HSE06 run on TlNi3ScHf3Te8 in Pm finished: computed SOC-corrected band gap = 0.42 eV
HSE06 run on Pb4Zr3GeO12 in R3m finished: computed SOC-corrected band gap = 3.77 eV, ρ = 8.29 g cm⁻³, energy relative to competing phases = 78 meV per atom
r²SCANh run on Li5Sc4TaIr4ZnSn5 in I-4 finished: computed SOC-corrected band gap = 1.24 eV, ρ = 9.14 g cm⁻³, energy relative to competing phases = -40 meV per atom
HSE06 run on Cs6PdTa4Cl4F24 in P-1 finished: computed SOC-corrected band gap = 3.39 eV
HSE06 run on Rb2Tl2HgMn5Te8 in P2_12_12 finished: computed SOC-corrected band gap = 1.54 eV
derived from HSE06 and from r²SCAN's bands fitted to HSE06's (with spin-orbit coupling) run on hexagonal InGaO3 in P63/mmc, temperature: 300, bands: hse06, carriers: electrons, doping: 19 finished: computed SOC-corrected band gap = 3.28 eV; vs experiment: InGaO3 (β-Ga2O3 type, C2/m): band gap = 3.3 eV (approximate)
r²SCAN's bands with HSE06's correction to the gap (with spin-orbit coupling) run on RaPo in Fm-3m, temperature: 600, carriers: electrons, doping: 19 finished: computed SOC-corrected band gap = 1.49 eV
r²SCANh run on Li5Sc4WIr4AuSn5 in I-4 finished: computed SOC-corrected band gap = 1.41 eV, ρ = 9.84 g cm⁻³, energy relative to competing phases = -20 meV per atom
derived from HSE06 and from r²SCAN's bands fitted to HSE06's (with spin-orbit coupling) run on β-gallia in C2/m finished: computed SOC-corrected band gap = 4.18 eV; vs experiment: band gap = 4.7 eV (β)
HSE06 run on LiAlW4Si7N16 in R3m finished: computed SOC-corrected band gap = 2.74 eV
HSE06 run on ordered Sn0.5Ge0.5Se0.125S0.875 in P2_1 finished: computed SOC-corrected band gap = 1.06 eV
HSE06 (with r²SCAN's spin-orbit coupling added) run on epsilon-gallium(II) selenide, gap: HSE06, wavelength: 589, thickness: 500 finished: computed SOC-corrected band gap = 1.83 eV, computed lowest direct gap minus fundamental gap (SOC included) = 0.00 eV; vs experiment: band gap = 2.0 eV (300 K)
r²SCAN+U run on TlCuO in C2/c finished: computed SOC-corrected band gap = 0.98 eV
derived from HSE06 and from r²SCAN's bands fitted to HSE06's (with spin-orbit coupling) run on InGa3O6 in R-3, temperature: 300, bands: hse06, carriers: electrons, doping: 19 finished: computed SOC-corrected band gap = 3.90 eV; vs experiment: (In0.25Ga0.75)2O3 (alloy): band gap = 4.55 eV (PLD film)
PBE0 run on ordered CaHf0.25Ti0.75SiO5 in P-1 finished: computed SOC-corrected band gap = 5.53 eV, ρ = 4.03 g cm⁻³, energy relative to competing phases = 6 meV per atom
HSE06 run on TiGe7O16 in P-4 finished: computed SOC-corrected band gap = 5.73 eV, ρ = 3.25 g cm⁻³, energy relative to competing phases = 22 meV per atom